Calculated properties

crystal	symmetry	system	functional	remark	result	measured
BiGa2AlN4	Pm	-	PET-OMAD-S+D3(BJ) (machine-learned potential)	-	mean atomic volume 12.7 Å³ per atom	-
ScGaAl2O6	R3	-	PBEsol	-	ρ_calc 4.636 g/cc; mean NN distance 1.899 Å; unit-cell parameter a 4.979 Å; c lattice constant 13.24 Å; mean Ga-site bond distance (CN = 6) 2.013 Å	-
VMoS2Se2	P3m1	on the lattice of NbMoS2Se2	PBE+D3(BJ)	-	mean NN distance 2.434 Å; mean V-site bond distance (CN = 6) 2.433 Å	-
Sn2GeSiO8	Imm2	-3.6% biaxial strain in the (001) plane	WC	-	computed band gap Eg 1.37 eV	-
PdNi3Ge4	Pm	-	SCAN	doubtful: it includes the strain energy of another functional's geometry	ΔHf -0.36 eV per atom	-
rutile VO2	P42/mnm	-	CHGNet 0.3.0 (machine-learned potential)	doubtful: it relaxed to a cell whose proportions differ from the given one's by over 8%	mean atomic volume 10.3 Å³ per atom	volume 9.77 Å³/atom (diffraction)
LiAg3O2	Ibam	+1% biaxial strain in the (001) plane	PBE	-	unit-cell parameter a 6.126 Å; b-axis length 10.11 Å; c lattice constant 5.696 Å; ρ_calc 6.830 g/cc; mean NN distance 2.107 Å; shortest O–X distance (X in the first shell) 2.062 Å	LiAg3O2 (Ibam): a = 5.974, b = 9.945, c = 5.694 Å (diffraction, on the paper's own axes); unstrained LiAg3O2 (Ibam): density 7.04 g/cm³
CaOsS3	Pm-3m	-	BLYP	-	net magnetization 0.42 μB/atom	-
K2Fe3O4	C2/c	-	r2SCAN	-	net magnetization 0.00 μB/atom	-
TaNbO5	Pm	+2% biaxial strain in the (010) plane	PBE	-	unit-cell parameter a 3.944 Å; b-axis length 3.853 Å; c lattice constant 6.976 Å; ρ_calc 5.763 g/cc; mean NN distance 1.925 Å; shortest Nb–X distance (X in the first shell) 1.885 Å	-
PbZrBr6	-	atomically thin sheet, -1.5% biaxial strain in its plane	HSE06@PBE	-	valence band maximum below the vacuum level 7.51 eV	-
TiSnS2Se2	C2/m	+1% uniaxial strain along [010]	vdW-DF	-	density of states within about 0.2 eV of the Fermi energy 0.317 states/eV per atom; strain-induced change in total energy 0.608 meV per atom; axial stress under uniaxial loading (tensile positive) 0.723 GPa	-
Hf2ZrTiO8	C222	+2.4% biaxial strain in the (001) plane	PBEsol	-	unit-cell parameter a 5.695 Å; b-axis length 10.58 Å; c lattice constant 5.407 Å; ρ_calc 6.362 g/cc; mean NN distance 2.009 Å; shortest Zr–X distance (X in the first shell) 2.087 Å	-
TiTaNbC3	I4mm	-1.6% biaxial strain in the (001) plane	PBEsol	-	density of states within about 0.2 eV of the Fermi energy 0.319 states/eV per atom; strain-induced change in total energy 13.83 meV per atom; average in-plane stress (σxx + σyy)/2 (tensile > 0) -13.44 GPa	-
hydrophilite (calcium dichloride)	-	-	PET-OMAD-S (machine-learned potential)	-	mean atomic volume 27.7 Å³ per atom	volume 28.09 Å³/atom (diffraction)
Cs2TeI6 (cesium hexaiodotellurate)	Fm-3m	+1.2% shear strain between [110] and [001]	PBE0@PBE	-	computed band gap Eg 2.42 eV	unstrained Cs2TeI6 (Fm-3m): band gap 1.5 eV (powder, 300 K, UV-vis absorption)
BiAsSe2Te	-	atomically thin sheet, +1% biaxial strain in its plane	PBE	doubtful	directional harmonic mean hole mass ⟨1/mh*⟩⁻¹ 0.771 m_e	-
ordered NiGe0.25Si0.75	R3	-	PBEsol	-	unit-cell parameter a 6.363 Å; c lattice constant 7.899 Å; ρ_calc 7.044 g/cc; mean NN distance 2.361 Å; shortest Si–X distance (X in the first shell) 2.342 Å; maximum first-shell Si–neighbour separation r_max 2.825 Å	-
In6WO12	R-3	-1% uniaxial strain along [11-20]	PBEsol	-	mean atomic volume 12.2 Å³ per atom	unstrained In6WO12 (R-3): volume 12.19 Å³/atom (diffraction)
NbVN2	P-6m2	-	PBE	-	density of states within about 0.4 eV of the Fermi energy 0.337 states/eV per atom	-
BN (boron nitride)	P-6m2	-	rVV10	doubtful	c lattice constant 6.628 Å	a = 2.504, c = 6.661 Å (α, hexagonal)
ordered Ge0.125Si0.875C	P3m1	-0.75% uniaxial strain along [0001]	PBE	-	unit-cell parameter a 3.115 Å; c lattice constant 20.25 Å; ρ_calc 3.565 g/cc; mean NN distance 1.894 Å; shortest Si–X distance (X in the first shell) 1.884 Å; maximum first-shell Si–neighbour separation r_max 1.903 Å	-
ordered Ta0.5Nb0.5C	Pmm2	-	PBE	-	mean atomic volume 11.6 Å³ per atom	-
In4P2AsSb	Pmm2	+0.75% uniaxial strain along [010]	PBE	-	unit-cell parameter a 4.408 Å; b-axis length 4.371 Å; c lattice constant 12.32 Å; ρ_calc 5.021 g/cc; mean NN distance 2.658 Å; shortest Sb–X distance (X in the first shell) 2.814 Å	-